DFT results

The (110) surface of TiTaSi4 (C2/m) (3.4 Å film) was studied in r2SCAN, where its work function φ equals 3.82 eV. A manganese substitutional on copper in γ-copper(I) bromide (1 in 16) was studied in optB88-vdW (remark: doubtful: it includes the strain energy of another functional's geometry), where its energy of substitution equals 1.09 eV. The (110) face of antifluorite lithium selenide (4.3 Å film) was studied in MS2 (remark: doubtful: it includes the strain energy of another functional's geometry), where its surface energy equals 0.45 J m⁻². Within PBE+D3, Ga₂BSbP₂ (P1, #1) is found to have a harmonic average of the effective mass of holes over crystal directions of 0.188 m₀. Ag₂CuSn (Pm, #6) was studied in MACE-MPA-0 (machine-learned potential), where its bulk modulus K equals 74 GPa. Within PBE+D3(BJ), wurtzite cadmium selenide is found to have a cell volume per atom of 29.0 Å³/atom. When it is measured, the volume is 28.05 Å³/atom (diffraction). Within PET-OMat-S (machine-learned potential), a manganese substitutional on cobalt in CoAl₇ (P1̄, #2) (1 in 4) is found to have an energy of substitution of 0.26 eV. Within r2SCAN0, a neutral vacant hafnium site (site 2 of 2) in SnGeHf₂O₈ (Cmm2, #35) (24-atom cell) (remark: doubtful) is found to have a computed widest DOS gap near the Fermi level EF of 1.497 eV. Within r2SCAN+D3(BJ), Sn2GeSe6 (C2/m) is found to have an a-axis lattice constant of 14.01 angstrom, a lattice constant b of 3.752 angstrom, a c-axis lattice parameter of 9.003 angstrom, a density of 5.727 g/cc, an average distance from each atom to its closest neighbor of 2.631 angstrom and a β (conventional cell) of 106.2 °. Within PBEsol, zinc germanium nitride (ZnGeN₂) (P2₁/c, #14) is found to have an a-axis lattice constant of 5.478 angstrom, a lattice constant b of 6.374 angstrom, a c-axis lattice parameter of 5.471 angstrom, a density of 5.774 g/cc, an average distance from each atom to its closest neighbor of 1.890 angstrom and a β (conventional cell) of 91.16 °. Within PBEsol, rock-salt lithium iodide is found to have an a-axis lattice constant of 5.902 angstrom, a density of 4.324 g/cc, an average distance from each atom to its closest neighbor of 2.951 angstrom and an average bond length from Li to its 6 closest atoms of 2.951 angstrom. As measured, it has a = 6.01 Å (rock salt) and a density of 4.061 g/cm³ (single crystal, 298 K). The (101̄0) face of W₂Mo (P3̄m1, #164) (15.4 Å film) was studied in PBE, where its DOS within ~0.2 eV of EF equals 0.591 states/eV per atom.